Computed values

NaO2Br in P21/c, Cl on the Br site, 12.5% Cl doping / HSE / a 4.419 angstrom / cell length b 11.27 angstrom / c 6.531 angstrom / mean distance between the dopant and its 2 nearest neighbours 1.561 angstrom / relative change in volume per atom 0.362 %
Ni3Pt3Hf2 in P63/mmc, Ti on the Hf site (site 2 of 2), on 1 of 12 sublattice sites / r²SCAN / a 5.510 angstrom / c 8.807 angstrom / mean distance between the dopant and its 12 nearest neighbours 2.698 angstrom / relative change in volume per atom -0.632 %
ZrTa4Nb3N8 in P3m1, C substituting for N (site 7 of 8), 4.17% C / r²SCAN / a 2.986 angstrom / c 22.35 angstrom / mean distance between the dopant and its 6 nearest neighbours 2.202 angstrom / relative change in volume per atom 0.151 %
L11 PtCu in R-3m, Mo substituting for Pt, 1 in 16 / r²SCAN / a 2.721 angstrom / c 12.75 angstrom / mean distance between the dopant and its 12 nearest neighbours 2.660 angstrom / relative change in volume per atom 0.120 %
Al7Ag5Y in C2 / r²SCAN / a 10.69 angstrom / cell length b 9.011 angstrom / c 5.486 angstrom
Nb2C in P-3m1, Na on the Nb site, on 1 of 18 sublattice sites / r²SCAN / a 3.141 angstrom / c 4.985 angstrom / mean distance between the dopant and its 3 nearest neighbours 2.379 angstrom / relative change in volume per atom 0.626 %
NbRhCu4 in F-43m, Hf substituting for Nb, 1 in 4 / r²SCAN / a 6.743 angstrom / mean distance between the dopant and its 16 nearest neighbours 2.844 angstrom / relative change in volume per atom 0.722 %
PbYb in P4/mmm / r²SCAN / a 3.560 angstrom / c 4.469 angstrom [expt.: a = 3.596, c = 4.443 Å (diffraction)]
AuCaSrN in P21/m, Mg on the Ca site, on 1 of 8 sublattice sites / r²SCAN / a 3.672 angstrom / cell length b 4.872 angstrom / c 9.740 angstrom / mean distance between the dopant and its 4 nearest neighbours 2.278 angstrom / relative change in volume per atom -1.321 %
Mg2ZnO3 in P-3m1, Ag substituting for Zn, 1 in 4 / r²SCAN / a 3.027 angstrom / c 7.407 angstrom / mean distance between the dopant and its 6 nearest neighbours 2.254 angstrom / relative change in volume per atom 3.022 %
Ir5Fe in P4/mmm / GGA-PBEsol / a 2.696 angstrom / c 11.19 angstrom
BiScBa2O6 in Fm-3m, Sb on the Bi site, on 1 of 4 sublattice sites / r²SCAN / a 8.344 angstrom / mean distance between the dopant and its 6 nearest neighbours 2.011 angstrom / relative change in volume per atom -1.392 %